When hexagonal Mg3Rh2PtIn3 (space group P-62m, No. 189) is calculated with mBEEF, the E_f is -0.56 eV per atom. When B1 ZnO (-0.5% [001] uniaxial strain) is calculated with rigid-ion Morse (force field) (remark: without LO-TO splitting), the highest-frequency Γ mode without LO–TO splitting is 352 cm-1. In the lab, ZnO (P63mc) shows a highest zone-centre phonon of 552 cm⁻¹ (the silent B1 mode, at 10 K, by inelastic neutron scattering, on a single crystal). We ran HSE06 on CoPt3 (space group C2/m) (+3.6% biaxial strain in the (001) plane, other dimensions held) (remark: without LO-TO splitting) and found that its highest-frequency Γ mode without LO–TO splitting is 175 cm-1. When NaRhF6 (space group R-3) is calculated with BLYP (remark: doubtful: it includes the strain energy of another functional's geometry), the E_f is -1.90 eV per atom. When monoclinic HgCN2 (space group P2_1/c, No. 14) (-2.4% [001] uniaxial strain) is calculated with rVV10, the volume per atom is 15.5 Å3/atom. As measured, unstrained HgCN2 (P21/c) has a volume of 15.25 Å³/atom (diffraction). We ran HSE06 on W2IrCo (space group P4/mmm) and found that its E_f is 0.09 eV per atom. When cubic IrPS (space group P2_13, No. 198) (+2.4% [001] uniaxial strain) is calculated with SevenNet-0 (machine-learned potential), the volume per atom is 15.5 Å3/atom. We ran HSE06+D3(BJ) on Zr2SSeTe2 (space group P3m1) (at 1 GPa) and found that its electronic DOS in a window of about ±0.2 eV centered on the Fermi energy is 0.130 states/eV per atom. When hexagonal PbO (space group P6_3/mmc, No. 194) is calculated with vdW-DF3-opt2, the volume per atom is 17.7 Å3/atom. Measurements on PbO (P4/nmm) find a volume of 19.64 Å³/atom (2 K, diffraction). When Ac2SH4 (space group R-3m) is calculated with TM, the orientationally averaged effective hole mass (harmonic average) is 0.439 m_0. When cubic HfAuIn (space group F-43m, No. 216) is calculated with evGW@r2SCAN, the calculated min. direct gap is 1.325 eV. When trigonal ordered NbW0.5Mo0.5C2 (space group P3m1, No. 156) is calculated with r2SCAN, the volume per atom is 10.9 Å3/atom.